lautite (CuAsS) by PBEsol => volume 18.9 Å3/atom [observed: volume 19.37 Å³/atom (diffraction)]
iron chromium sulfide (FeCr2S4) (Fd-3m, cubic), neutral chromium-site vacancy (V_Cr), 28-atom supercell, elemental reference states by r²SCAN (remark: doubtful: it includes the strain energy of another functional's geometry) => formation enthalpy 3.12 eV
B32 sodium thallide(001) surface, 9.6 Å thick by PBE => WF 2.89 eV
CoAgAl2 (P4mm) by PBE => magnetic moment 0.19 μB per atom
GeSi3(001) surface (C2/m, monoclinic), film thickness: 13.4 Å, termination: H by vdW-DF-cx => ionization potential (IP) 4.79 eV
1T-titanium diselenide, atomically thin sheet, 2L by PBE+D3(BJ) => cleavage energy 0.60 J/m²
WMoTe4 (Pmn21) by PBE+D3(BJ) => enthalpy of formation -0.17 eV per atom
CoNi2Si6(100) surface (Immm, orthorhombic), 7.5 Å thick by LDA => ⟨d_NN⟩ 2.290 Å, distance between the top and bottom atomic planes of the slab 5.707 Å, shortest interatomic distance 2.242 Å
CsCrS2(11-20) surface (R-3m, rhombohedral), 5.5 Å thick by r²SCAN => ⟨d_NN⟩ 2.590 Å, distance between the top and bottom atomic planes of the slab 5.185 Å, shortest interatomic distance 2.240 Å
CNH6F (R3m, rhombohedral), atomically thin sheet, 3L by LDA (remark: doubtful) => electron affinity 7.21 eV
TiSnSe4 (P2/m, monoclinic), atomically thin sheet, 2L by PBE+D3(BJ) => ⟨d_NN⟩ 2.591 Å, vertical height h between the lowest and highest atoms 9.200 Å, average layer spacing d_avg 6.012 Å
nickel(II) telluride (NiTe), (10-10) surface slab, thickness ≈ 10 Å, Se substituted for the outermost Te by LDA => WF 5.30 eV
beta-NaFeO2-type magnesium silicon nitride(010) surface, 6.5 Å thick by HSE06 => calculated band gap E_g 3.86 eV [observed: bulk MgSiN2 (Pna21): band gap 5.6 eV (X-ray emission and absorption)]
Ga3AlSb2As2 (Pmm2, orthorhombic), neutral antimony-on-aluminum antisite (Sb_Al) (next to 4 Sb), 32-site supercell by r²SCAN => average outward breathing displacement of the defect's nearest neighbours 0.238 Å, displacement d_max of the most displaced host atom 0.346 Å
ZrTiN2 (R-3m, rhombohedral), neutral oxygen in an interstitial position (O_i), 28-site supercell by PBEsol => DOS near E_F (about ±0.4 eV) 0.338 states/eV per atom
CdHgSeTe (P3m1, trigonal) by Stillinger-Weber (force field) => min. optical phonon freq. at Γ (imag. as negative) 52.10 cm-1